Computed values

## SnSi₇ (R3), Sn-site Ga (Ga_{Sn}), on 1 of 4 sublattice sites
LDA results
remark: doubtful: it includes the strain energy of another functional's geometry
substitutional energy: -0.2 eV

## AlGa₂N₂P (Cm), P-site As (As_{P}) (site 1 of 2), on 1 of 6 sublattice sites
LDA results
theoretical highest occupied to lowest unoccupied eigenvalue gap: 0.000 eV

## W₆Ta(001) surface (C2/m), t_film = 21.1 Å
LDA results
remark: doubtful: it includes the strain energy of another functional's geometry
surface energy: 4.2 J m⁻²

## In₂NP (R3m), neutral P-site vacancy (V_{P}) (site 2 of 2), supercell of 32 atoms
LDA results
remark: doubtful
M_tot per cell: 0.000 μ_B
largest atomic spin magnetic moment: 0.000 μ_B

## MnTiBa₂O₆ (P4/mmm)
PBE results
remark: not the ground state
largest atomic spin magnetic moment: 2.747 μ_B

## TaSiAs (P4/nmm), Ta-site Mn (Mn_{Ta}), on 1 of 8 sublattice sites
PBEsol results
substitutional energy: 1.7 eV

## RbSbF₆(112̄0) surface (R3̄), t_film = 15.5 Å
PBEsol results
IP: 9.7 eV

## Al₃Ga₂(010) surface (C2/m), t_film = 8.8 Å
r²SCAN results
remark: doubtful
D(E) averaged from about 0.2 eV below to about 0.2 eV above E_F: 0.511 states/eV per atom

## alpha-Ge(001) surface, 13.0 Å film with H-terminated surfaces
RPBE results
electron affinity: 3.8 eV

## NaKH₂, (110)-cut slab, ≈10-Å-thick layer, film plane {100} in the underlying cubic frame
LAK results
IP: 4.1 eV

## PtSeTe(112̄0) surface (P3m1), t_film = 7.8 Å
PBEsol results
mean nearest-neighbour distance: 2.509 Å
slab thickness d between the centres of the outermost atoms: 5.960 Å
separation of the closest pair of atoms: 2.418 Å

## SnF₂ (P4₁2₁2)
SevenNet-0 (machine-learned potential) results
mean atomic volume: 19 Å³ per atom
experiment: SnF2 (P212121): volume 18.11 Å³/atom (diffraction)

## V₂CrTiO₈ (C2/m)
PBE results
net magnetic moment μ: 0.3 μ_B/atom

## NbTiSi₂ (Immm)
WC results
D(E) averaged from about 0.2 eV below to about 0.2 eV above E_F: 0.485 states/eV per atom
average Fermi velocity: 5.441 10⁵ m/s

## ZrHfGeSiO₈ (I4̄)
MACE-MPA-0 (machine-learned potential) results
incompressibility: 217 GPa

## Ni₂PdPt₃Fe₂ (Cmmm), neutral antisite Fe on the Ni sublattice (Fe_{Ni}), supercell of 32 atoms
PBE results
mean radial shift ⟨Δr⟩ of the defect's first neighbours (negative if inward): 0.006 Å
maximum host-atom displacement: 0.015 Å